BEEF-vdW gives Al₄Fe₅Si [P4/mmm] a D(E) averaged from about 0.2 eV below to about 0.2 eV above E_F of 0.982 states/eV per atom, a spin polarisation of the electronic states near the Fermi level of -59.37 % and a maximum local spin moment of 0.729 Bohr magnetons.
hybrid DFT (HSE06) gives tetragonal bilayer lanthanum nickelate a D(E) averaged from about 0.4 eV below to about 0.4 eV above E_F of 0.078 states/eV per atom, a spin polarisation of the electronic states near the Fermi level of 100 % and a maximum local spin moment of 1.456 Bohr magnetons. In experiments on La3Ni2O7 (Cmcm), the ordered moment is 0.66 μB (powder, for Ni, 4 K, muon spin rotation).
DFT (r2SCAN) predicts that NiO₃Sc [R3̄c] has a ρ_calc of 5.207 g/cm³, a nearest-neighbor distance averaged over all atoms of 1.938 Å, an a-axis lattice constant of 5.236 Å, a c lattice constant of 12.22 Å and an average distance from the Sc site to its 9 nearest neighbors of 2.414 Å.
rVV10 predicts that C₄H₉PO₄S [Pc] (remark: doubtful: the cell isn't fully relaxed) has an electron effective mass m* of 3.28 mₑ.
DFT (PBEsol) gives vanadium monocarbide [Cmcm] (fixed VB cell) a calculated bandgap energy of 0.00 eV. When unstrained VC (NaCl type, Fm-3m) is measured, the band gap is 0 eV (a metal, no gap).
DFT (r2SCAN) predicts that ordered AlAs₀.₂Sb₀.₈ [I4̄] has a bulk elastic modulus of 59 GPa.
MS1 predicts that In₂Pt₃ [P6₃/mmc] has a D(E) averaged from about 0.4 eV below to about 0.4 eV above E_F of 0.221 states/eV per atom.
optB88-vdW predicts that C₈Si₄TaZr₃ [P1] has a D(E) averaged from about 0.4 eV below to about 0.4 eV above E_F of 0.196 states/eV per atom.
rev-vdW-DF2 predicts that S₃SeSn₂Te₂V [Cm] (fixed TaSn₂S₃Te₂Se cell) has a spin polarisation of the electronic states near the Fermi level of 52.26 % and a maximum local spin moment of 1.001 Bohr magnetons.
hybrid DFT (HSE06) gives zircon-type scandium vanadate [I4₁/amd] (+3% biaxial (110) strain at constant perpendicular cell length) a calculated bandgap energy of 4.10 eV. Experimentally, unstrained ScVO4 (I41/amd) has an optical gap of 3.49 eV (77 K, lowest band of the luminescence excitation spectrum).
DFT (PBEsol) predicts that icosahedral boron arsenide (B₆As) (under +0.75% shear between [0001] and [112̄0]) (remark: doubtful) has an electron effective mass m* of 0.34 mₑ.
DFT (r2SCAN) gives Hf₃Sn [Pm3̄n] an isotropic Poisson ratio (VRH) of 0.339, a v_L (polycrystal) of 3.725 km s⁻¹, a v_t (polycrystal) of 1.839 km s⁻¹ and a θ_D from the mean sound velocity of 221.0 K.